Calculated properties

[DFT-r2SCAN] rock-salt TiN (space group Fm-3m): electronic density of states near the Fermi level (within about 0.2 eV) = 0.405 states/eV per atom, ⟨vF⟩ = 7.306 10⁵ m/s, orientationally averaged unscreened plasma frequency = 7.844 eV, mean ρ0 × λ over crystal directions = 6.046 10⁻¹⁶ Ω m²; vs experiment: plasma energy 7 eV
[DFT-r2SCAN] tetragonal BaMgPt₂Zn (space group No. 119): electronic density of states near the Fermi level (within about 0.2 eV) = 0.332 states/eV per atom, orientationally averaged unscreened plasma frequency = 3.927 eV, in-plane Drude plasma frequency = 3.912 eV, intraband plasma energy for polarisation parallel to the c axis = 3.956 eV, mean ρ0 × λ over crystal directions = 21.28 10⁻¹⁶ Ω m², resistivity–mean free path product in the basal plane = 21.62 10⁻¹⁶ Ω m²
[DFT-PBEsol] trigonal C₂Ga₂MoTa₃ (space group No. 156): electronic density of states near the Fermi level (within about 0.2 eV) = 0.428 states/eV per atom, VRH shear modulus G = 116.7 GPa, VRH Young's modulus = 294.5 GPa, C11 = 337.9 GPa, C12 = 107.3 GPa, C13 = 163.7 GPa
[DFT-HSE06] Ta2MoSi2 (space group P4/mbm): electronic density of states near the Fermi level (within about 0.2 eV) = 0.412 states/eV per atom
[WC] tetragonal GaPPt₅ (space group No. 123): electronic density of states near the Fermi level (within about 0.2 eV) = 0.152 states/eV per atom
[DFT-HSE06] orthorhombic Bi₄La₃Y (space group No. 65), shear strain of +2.25% between the [100] and [001] directions: electronic density of states near the Fermi level (within about 0.2 eV) = 0.084 states/eV per atom, E(ε) − E(0) = 3.107 meV per atom, τ = 1.259 GPa
[DFT (LDA)] monoclinic Au₃Pt (space group No. 12): electronic density of states near the Fermi level (within about 0.2 eV) = 0.404 states/eV per atom, ⟨vF⟩ = 7.536 10⁵ m/s
[DFT (LDA)] tetragonal Ba₂IrO₄ (space group No. 139), under biaxial strain of -1% in the (110) plane: electronic density of states near the Fermi level (within about 0.2 eV) = 0.531 states/eV per atom
[mBEEF] hexagonal C₂SbSnZr₄ (space group No. 187): electronic density of states near the Fermi level (within about 0.2 eV) = 0.472 states/eV per atom
[DFT (LDA)] orthorhombic Ag₃Au₂CuSn₂ (space group No. 38): electronic density of states near the Fermi level (within about 0.2 eV) = 0.270 states/eV per atom
[DFT (LDA)] NiAs-type PdTe, -1.5% strain applied along the [0001] axis: electronic density of states near the Fermi level (within about 0.2 eV) = 0.522 states/eV per atom, ⟨vF⟩ = 5.783 10⁵ m/s
[rMS-RPBEl] LaCu2Al3 (space group P6/mmm): electronic density of states near the Fermi level (within about 0.2 eV) = 0.306 states/eV per atom
[DFT (LDA)] Heusler Co₂ScSn, under an applied pressure of 15 GPa: electronic density of states near the Fermi level (within about 0.2 eV) = 0.556 states/eV per atom, ⟨vF⟩ = 3.171 10⁵ m/s, spin polarization P close to the Fermi level = 29.83 %, max. atomic spin moment ms = 0.524 Bohr magnetons; vs experiment: Co2ScSn (Fm-3m) at ambient pressure: ordered moment 0.55 μB (for Co, magnetization at 5 K)
[DFT (LDA)] rhombohedral Te₂Zr (space group No. 166), under biaxial strain of -1% in the (0001) plane: electronic density of states near the Fermi level (within about 0.2 eV) = 0.320 states/eV per atom, ⟨vF⟩ = 4.868 10⁵ m/s, E(ε) − E(0) = 1.367 meV per atom, average in-plane normal stress (+ tensile, − compressive) = -0.864 GPa
[DFT-PBEsol] orthorhombic Hf₂NZn (space group No. 63): electronic density of states near the Fermi level (within about 0.2 eV) = 0.417 states/eV per atom, VRH shear modulus G = 104.2 GPa, VRH Young's modulus = 258.4 GPa, νH = 0.240, longitudinal sound velocity vl (polycrystalline) = 4.966 km s⁻¹, shear sound speed (polycrystalline) = 2.906 km s⁻¹
[LAK] tetragonal P₂Pd₂Y (space group No. 123): electronic density of states near the Fermi level (within about 0.2 eV) = 0.408 states/eV per atom